Simulation summary

Crystal  Symmetry  System  observed  Method  Remark  V/N [Å^3/atom]
Ba$_3$Gd$_2$Se$_6$  I4/mmm, tetragonal  -  -  PBEsol  -  33.4
Cs4NiPtSe4  Cm  -  -  SevenNet-l3i5 (machine-learned potential)  -  34.3
TiMo$_5$Ge$_2$  P-4m2, tetragonal  under an applied pressure of 8 GPa  -  SevenNet-0 (machine-learned potential)  -  14.8
Mo$_3$S$_5$Te  P3m1, trigonal  -  -  r²SCAN+rVV10  -  19.1
BaRu$_2$Ge$_2$  Fddd, orthorhombic  under an applied pressure of 1.5 GPa  -  PBEsol  -  20.7
C$_3$IN  P2$_1$/m, monoclinic  -  -  r²SCAN+D3(BJ)  -  20.9
AgCdHgBSe4  I-4  +1% uniaxial strain along [100]  -  PET-OMAD-S (machine-learned potential)  -  23.3
Ge$_4$SPoTe$_2$  Fmm2, orthorhombic  -  -  vdW-DF-cx  -  26.8
GdNiGe  P6$_3$/mmc, hexagonal  -  -  PBEsol  -  18.1
SrPbO$_3$  R-3c, rhombohedral  -  SrPbO3 (Pnma): volume 14.54 Å³/atom (diffraction)  AM05  -  14.9
C$_{14}$H$_{10}$N$_4$O$_4$  P-1, triclinic  under an applied pressure of 0.5 GPa  C14H10N4O4 (P-1) at ambient pressure: volume 10.53 Å³/atom (298 K, diffraction)  HSE06+D3  -  10.1
NiSi  Pmmn, orthorhombic  -  NiSi (Pnma): volume 12.15 Å³/atom (diffraction)  PBEsol  -  11.3
KFeTa2O6  Fm-3m  -  -  MS2  not the ground state  12.5
K$_2$Ge$_2$F$_4$ICl  Pm, monoclinic  -  -  vdW-DF-cx  -  24.7
WCl3Br  C2/m  at 1.5 GPa  -  HSE06+D3  -  23.6
Ca$_2$MgNi$_4$Al$_3$  P-4m2, tetragonal  -  -  PBEsol  -  17.0
CoNi$_3$Si$_8$  Cmmm, orthorhombic  +0.75% isotropic strain within the (010) plane  -  GFN1-xTB (tight binding)  -  14.6
GaBN$_2$  P-4m2, tetragonal  -  -  MACE-MPA-0 (machine-learned potential)  -  8.5
LiTiRhSn  F-43m  -  -  r²SCAN  -  15.4
Sc$_5$In$_2$N$_7$  C2/m, monoclinic  C2/m-type order, 33% pairs of dissimilar atoms  -  PBEsol  -  11.6
VNiSi  Pnma, orthorhombic  -  -  SOGGA  -  11.8
Sr$_3$In$_2$O$_4$Te$_2$  R-3m, rhombohedral  under an applied pressure of 1.5 GPa  -  HSE06+D3(BJ)  doubtful: it relaxed to a cell whose proportions differ from the given one's by over 8%  18.9
TaHf$_7$N$_4$  P3m1, trigonal  -  -  MACE-MPA-0 (machine-learned potential)  -  15.3
Fe$_2$CoGe  P4/mmm, tetragonal  -  -  HSE06  doubtful  12.9
CoIr3  I4/mmm  -  -  LDA  doubtful  12.9
CuGeOS  P4/nmm  -  -  vdW-DF3-opt2  -  17.6
CdSnSTe  P2/m, monoclinic  -  -  PET-OMAD-S (machine-learned potential)  -  25.0
PNO$_2$F$_6$  C2/m, monoclinic  under an applied pressure of 1 GPa  -  rev-vdW-DF2  -  11.3
Ti$_6$C$_3$N$_2$  C2/m, monoclinic  -2% isotropic strain within the (010) plane  -  r²SCAN  -  10.5
In$_4$AsSb$_3$  Fmm2, orthorhombic  -  -  PBEsol  -  33.0
Sr$_2$HfPtO$_6$  Fm-3m, cubic  under an applied pressure of 5 GPa  -  PBEsol  -  12.6
ZnS  P3m1, trigonal  -  ZnS (P63mc): volume 19.81 Å³/atom (diffraction)  r²SCAN  -  19.6